Calculated properties

PBE predicts that TiW (Cmmm) (+1.6% biaxial strain in the (010) plane, other dimensions held) (remark: without LO-TO splitting) has a highest zone-center phonon frequency of 212 cm-1.
PBEsol predicts that Cs2Sn2Cl3Br3 (P4mm) (-0.8% biaxial strain in the (110) plane) has a mean electron effective mass of 0.31 m_e.
vdW-DF-cx gives NbGeCSi (P3m1, trigonal) (remark: doubtful: it includes the strain energy of another functional's geometry) a formation energy of 0.17 eV/atom.
PBEsol predicts that ordered Nb0.25Ta0.75 (Cmmm, orthorhombic) has a volume of 17.7 Å³/atom.
HSE03 gives InAlP2 (R3m) (+2.4% uniaxial strain along [11-20]) a calculated smallest direct gap of 1.953 eV. In experiments on In0.5Al0.5P (zincblende random alloy, F-43m), the smallest direct gap is 2.6 eV (film, low-temperature optical absorption).
PBEsol predicts that PtNiSi (P63/mmc, hexagonal) has a density of states within about 0.2 eV of the Fermi level of 0.512 states/eV per atom.
PBE predicts that GaAl2AsSb2 (P3m1, trigonal) ((0001)-plane biaxial strain: -1.5%) has a lattice constant a of 4.224 Å, a lattice constant c of 10.57 Å, a density of 4.495 g/cm³, a mean distance to the nearest neighbour of 2.570 Å, a shortest distance from As to its first shell of neighbours of 2.492 Å and a longest distance from As to its first shell of neighbours of 2.552 Å.
rev-vdW-DF2 predicts that CrSe2 (chromium diselenide) (P63/mmc, hexagonal) ((0001)-plane biaxial strain: +2%) has an energy relative to the unstrained cell of 9.010 meV/atom and a mean in-plane stress, positive in tension of 3.789 GPa.